DFT results

| formula | symmetry | system | functional | remark | result | lab value |
|---|---|---|---|---|---|---|
| YVO3 | Pm-3m | - | PBE+U | not the ground state | near-Fermi-level density of states (DOS, window half-width ≈ 0.2 eV) 0.612 states/eV per atom; spin polarization near the Fermi level 100 %; maximum site-projected spin moment 1.486 μ_B | YVO3 (distorted perovskite, below 71 K, Pnma): ordered moment = 1.6 μB (for V, neutron scattering) |
| fcc calcium metal | Fm-3m | under uniaxial strain of -3% in the [001] direction, other dimensions fixed | RPBE | - | near-Fermi-level density of states (DOS, window half-width ≈ 0.2 eV) 1.303 states/eV per atom; elastic strain energy 2.589 meV per atom; uniaxial normal stress (compression negative) -0.621 GPa | - |
| ZrTi2Si2Ge | Cmmm | at 5 GPa | PBE | - | near-Fermi-level density of states (DOS, window half-width ≈ 0.2 eV) 0.541 states/eV per atom | - |
| PbSb | I-4m2 | - | PBE | doubtful | near-Fermi-level density of states (DOS, window half-width ≈ 0.2 eV) 0.476 states/eV per atom; Fermi-surface average of v_F 9.681 10⁵ m/s | - |
| C15 ScIr2 | - | under biaxial strain of +0.8% in the (110) plane | PBE | - | near-Fermi-level density of states (DOS, window half-width ≈ 0.2 eV) 0.681 states/eV per atom; elastic strain energy 2.575 meV per atom; mean in-plane stress (negative in compression) 3.064 GPa | - |
| Pt2Si | P63/mmc | - | PBEsol | - | near-Fermi-level density of states (DOS, window half-width ≈ 0.2 eV) 0.406 states/eV per atom | - |
| Pt2CuAl5 | Pm | - | PBE | - | near-Fermi-level density of states (DOS, window half-width ≈ 0.2 eV) 0.300 states/eV per atom | - |
| manganese nickel nitride | P4/mmm | - | PBEsol | - | near-Fermi-level density of states (DOS, window half-width ≈ 0.2 eV) 0.903 states/eV per atom; spin polarization near the Fermi level 52.90 %; maximum site-projected spin moment 3.247 μ_B | - |
| CrWN2 | P-6m2 | - | SCAN | not the ground state | near-Fermi-level density of states (DOS, window half-width ≈ 0.2 eV) 0.619 states/eV per atom; Fermi-surface average of v_F 2.415 10⁵ m/s; spin polarization near the Fermi level 74.96 %; maximum site-projected spin moment 1.831 μ_B | - |
| WC-type TaC | P-6m2 | - | PBEsol | - | near-Fermi-level density of states (DOS, window half-width ≈ 0.2 eV) 0.810 states/eV per atom; Fermi-surface average of v_F 3.758 10⁵ m/s | - |
| MoNi2Cu | P-6m2 | - | r²SCAN | - | near-Fermi-level density of states (DOS, window half-width ≈ 0.2 eV) 0.918 states/eV per atom; Fermi-surface average of v_F 3.517 10⁵ m/s | - |
| L12 LaPd3 | Pm-3m | - | PBE | - | near-Fermi-level density of states (DOS, window half-width ≈ 0.2 eV) 0.254 states/eV per atom; Fermi-surface average of v_F 7.339 10⁵ m/s; arithmetic mean of the Voigt and Reuss shear moduli 46.37 GPa; Hill-averaged Young's modulus 121.7 GPa; C11 163.0 GPa; C12 80.13 GPa | - |
| Ge2InGaTe5 | P3m1 | - | LDA | - | near-Fermi-level density of states (DOS, window half-width ≈ 0.2 eV) 0.336 states/eV per atom | - |
| Co2Ni2SiGe3 | Pm | - | PBEsol | - | near-Fermi-level density of states (DOS, window half-width ≈ 0.2 eV) 0.370 states/eV per atom | - |
| VPtSe2Te2 | P3m1 | - | rev-vdW-DF2 | - | near-Fermi-level density of states (DOS, window half-width ≈ 0.2 eV) 0.534 states/eV per atom; spin polarization near the Fermi level 69.15 %; maximum site-projected spin moment 1.547 μ_B | - |
| cobalt monoselenide | P63/mmc | lattice fixed to that of CrSe | PBEsol | - | near-Fermi-level density of states (DOS, window half-width ≈ 0.2 eV) 1.167 states/eV per atom; Fermi-surface average of v_F 2.277 10⁵ m/s; spin polarization near the Fermi level -41.50 %; maximum site-projected spin moment 0.896 μ_B | - |
| BaAl2 | Fd-3m | - | PBEsol | - | near-Fermi-level density of states (DOS, window half-width ≈ 0.2 eV) 0.552 states/eV per atom; arithmetic mean of the Voigt and Reuss shear moduli 33.70 GPa; Hill-averaged Young's modulus 81.51 GPa; C11 90.47 GPa; C12 24.90 GPa; C44 34.32 GPa | - |
| NbTaCSi | R3m | at 10 gigapascals | r²SCAN | - | near-Fermi-level density of states (DOS, window half-width ≈ 0.2 eV) 0.620 states/eV per atom; Fermi-surface average of v_F 5.199 10⁵ m/s | - |
| NbMoS4 | - | ultrathin sheet, uniaxial ΔL/L_0 = +1.5% along the in-plane direction orthogonal to a shortest lattice vector | PBEsol | - | near-Fermi-level density of states (DOS, window half-width ≈ 0.2 eV) 0.472 states/eV per atom; elastic strain energy 2.231 meV per atom; uniaxial stress (tension positive) 1.672 N/m | - |
| rutile niobium(IV) oxide | P42/mnm | at 4 gigapascals | PBEsol | - | near-Fermi-level density of states (DOS, window half-width ≈ 0.2 eV) 0.484 states/eV per atom | - |
| MgHfNb2 | Pmm2 | at 8 gigapascals | PBEsol | - | near-Fermi-level density of states (DOS, window half-width ≈ 0.2 eV) 1.067 states/eV per atom | - |
| Fe2CoNi | I4/mmm | - | r²SCAN | - | near-Fermi-level density of states (DOS, window half-width ≈ 0.2 eV) 0.925 states/eV per atom; Fermi-surface average of v_F 3.270 10⁵ m/s; spin polarization near the Fermi level -71.82 %; maximum site-projected spin moment 2.837 μ_B | - |
| tetragonal FeTe | P4/nmm | - | rVV10 | - | near-Fermi-level density of states (DOS, window half-width ≈ 0.2 eV) 0.643 states/eV per atom; Fermi-surface average of v_F 2.756 10⁵ m/s; spin polarization near the Fermi level 29.04 %; maximum site-projected spin moment 1.990 μ_B | ordered moment = 2 μB (for Fe, approximate, slightly off-stoichiometric) |
| WMoN2 | Pmc21 | under biaxial strain of -3% in the (100) plane | r²SCAN | - | near-Fermi-level density of states (DOS, window half-width ≈ 0.2 eV) 0.329 states/eV per atom; elastic strain energy 46.44 meV per atom; mean in-plane stress (negative in compression) -25.32 GPa | - |
| InGa2PBi2 | I-4m2 | under biaxial strain of -3% in the (001) plane | rev-vdW-DF2 | doubtful: the average over energy may be far from the value at the Fermi level itself, and can even change the other way | near-Fermi-level density of states (DOS, window half-width ≈ 0.2 eV) 0.190 states/eV per atom | - |
| Ta3Nb2C5 | C2/m | -1% [010] uniaxial strain | r²SCAN | - | near-Fermi-level density of states (DOS, window half-width ≈ 0.2 eV) 0.317 states/eV per atom; elastic strain energy 1.941 meV per atom; uniaxial normal stress (compression negative) -5.427 GPa | - |
| InGa | Aem2 | -1.2% [001] uniaxial strain | LAK | - | near-Fermi-level density of states (DOS, window half-width ≈ 0.2 eV) 0.209 states/eV per atom | - |
| Sr2ZrOsO6 | P4/mmm | - | PW91 | - | near-Fermi-level density of states (DOS, window half-width ≈ 0.2 eV) 0.331 states/eV per atom; spin polarization near the Fermi level 1.09 %; maximum site-projected spin moment 0.058 μ_B | - |
| Co3Pd3In2Bi2 | Pmm2 | - | PBE | - | near-Fermi-level density of states (DOS, window half-width ≈ 0.2 eV) 0.728 states/eV per atom; spin polarization near the Fermi level -24.10 %; maximum site-projected spin moment 1.317 μ_B | - |
| AlB2-type lutetium diboride | - | under biaxial strain of -1% in the (0001) plane | PBEsol | - | near-Fermi-level density of states (DOS, window half-width ≈ 0.2 eV) 0.295 states/eV per atom; Fermi-surface average of v_F 6.883 10⁵ m/s; elastic strain energy 3.410 meV per atom; mean in-plane stress (negative in compression) -4.750 GPa | - |
| Zr2VRu3Si3 | Amm2 | biaxially strained by +2.4% in the (001) plane, cell otherwise fixed | PBE | - | near-Fermi-level density of states (DOS, window half-width ≈ 0.2 eV) 0.670 states/eV per atom; spin polarization near the Fermi level 26.54 %; maximum site-projected spin moment 1.074 μ_B; elastic strain energy 22.79 meV per atom; mean in-plane stress (negative in compression) 9.394 GPa | - |
| PdAl2 | Fm-3m | - | WC | - | near-Fermi-level density of states (DOS, window half-width ≈ 0.2 eV) 0.389 states/eV per atom; Fermi-surface average of v_F 10.58 10⁵ m/s | - |